| formula | space group | case | theory | calculated min. direct gap [eV] | measured |
|---|---|---|---|---|---|
| Ge3Si | #186 | (10-10) surface plane, H-terminated 3.4 Å slab | DFT (PBE) | 1.757 | - |
| BN | Fmm2 | sheet, 5 layers | PBE0@PBE | 6.122 | BN (hexagonal (layered), P63/mmc): smallest direct gap = 6.42 eV (film, 300 K, photocurrent excitation spectroscopy) |